DFT results

CrCuS2 (R3m) by PBE (remark: doubtful: it includes the strain energy of another functional's geometry) -> energy of formation -0.53 eV per atom
RuFe7 (Im-3m), V(Fe)⁰ (next to 8 Fe), 32-atom supercell by PBEsol -> mean outward shift of the defect site's first shell of neighbours -0.063 Å, largest shift of a host atom 0.063 Å
In4Te3S (Pm) by RPBE (remark: doubtful: it includes the strain energy of another functional's geometry) -> energy of formation -0.37 eV per atom
orthorhombic Sb2Se3 (Pnma), nanosheet, number of layers: 1 by LDA -> ionization potential 5.54 eV [experimental value: Sb2Se3 (orthorhombic, Pbnm setting, Pnma): ionisation energy 5.13 eV ((100) face, XPS valence band edge and secondary electron cut-off)]
AlPd (P213) by SevenNet-l3i5 (machine-learned potential) -> volume 14.8 Å³ per atom
CoC2N2S2 (C2/m) by rev-vdW-DF2 -> volume 14.7 Å³ per atom [experimental value: volume 16.72 Å³/atom (300 K, diffraction)]
Sn4GeSeTe4 (Cm), Sb(Sn) (site 4 of 4), 1 in every 12 substituted by PW91 -> calculated gap between filled and empty levels 0.000 eV
Ge2As2Te5 (P-3m1), V(Te)⁰ (next to 3 As), 36-atom supercell by rVV10 (remark: doubtful: the moment doesn't fit the electron count, so bands are partly filled on this k-mesh) -> net spin moment of the cell 1.554 μB, largest spin moment on one atom 0.156 μB
TiLiO2 (I41/amd), (100) facet, 6.1 Å thick film by r²SCAN -> density of states within about 0.2 eV of the Fermi level 0.185 states/eV per atom
Zr3Hf (P-6m2) by LDA (VWN) -> density of states within about 0.2 eV of the Fermi level 1.005 states/eV per atom, mean Fermi velocity 3.033 10⁵ m/s
In4P2AsSb (P-42m), Si substituting for Sb, 1 in 4 by revTPSS (remark: doubtful: it includes the strain energy of another functional's geometry) -> substitution energy 0.99 eV
EuCa (P-6m2), (11-20) facet, 11.7 Å thick film by r²SCAN -> largest spin moment on one atom 7.361 μB
TaS2 (R-3m), nanosheet, 4 monolayers by PBE+D3(BJ) -> mean distance to the nearest neighbour 2.467 Å, height between the outermost atoms 20.76 Å, mean spacing of the layers 5.888 Å
SnSb, slab model of the (100) surface, approximately 15 Å thick, with Ge on the outermost Sn sites by PBE -> work function 4.39 eV
SnCuP2 (I-42d) by PET-OMAD-S (machine-learned potential) -> bulk modulus 79 GPa
ScBi2AlO6 (R3) by PBE -> highest zone-centre vibration of the computed cell 575.3 cm⁻¹
Al2InSb3 (P3m1), (11-20) facet, 4.5 Å thick film by LDA -> ionization potential 5.11 eV
As4P (Cm), Si(As) (site 3 of 8), 1 in every 24 substituted by LDA -> substitution energy 0.16 eV
MgZnO2 (Cm), neutral O vacancy (next to 1 Mg and 3 Zn), under +3% of biaxial strain in the (11-20) plane, 32-atom cell, from the pure elements by SevenNet-0 (machine-learned potential) -> defect formation energy 4.92 eV
Ge2N2O (Cmc21) by HSE06@PBE -> calculated smallest direct gap 3.998 eV
RuSeTe (Pmn21), (100) facet, 5.9 Å thick film by optB86b-vdW -> work function 4.95 eV
Ga2TeSe, Se(Te)⁰ in a sheet, 36-atom supercell by PBEsol (remark: doubtful) -> electron affinity 4.19 eV
ZrHfN2 (P4/mmm) by PBEsol -> volume 11.6 Å³ per atom
Ga3SeS2 (C2/m), nanosheet, number of layers: 1 by LDA -> electron affinity 4.15 eV
TaSe2 (P63/mmc), Bi(Ta), 1 in every 8 substituted by PBE (remark: doubtful) -> density of states within about 0.4 eV of the Fermi level 0.557 states/eV per atom
Ti2Se3S, nanosheet by PBEsol (remark: doubtful) -> ionization potential 6.21 eV
Ga5P2As2Sb (R3m), (11-20) surface, 8.1 Å film by PBE -> mean distance to the nearest neighbour 2.429 Å, distance between the film's outermost nuclei 7.367 Å, shortest distance between two atoms 2.350 Å
SnMg2SiN4 (I-4), Ge(Si), 1 in every 4 substituted by r²SCAN (remark: doubtful: it includes the strain energy of another functional's geometry) -> substitution energy 2.49 eV
SiGe (P21) by PBEsol (remark: doubtful: it includes the strain energy of another functional's geometry) -> energy of formation 0.02 eV per atom
NiPS3 (C2/m), V(P)⁰, vs. pure elements, 30 atoms/cell by rev-vdW-DF2 -> defect formation energy 0.66 eV
cubic TiSrO3, Ti(Sr)⁰, 40-atom supercell by AM05+U -> net spin moment of the cell 1.999 μB, largest spin moment on one atom 1.770 μB
SnCdSb2 (R3m), Ga(Sn), 1 in every 7 substituted by r²SCAN -> density of states within about 0.4 eV of the Fermi level 0.197 states/eV per atom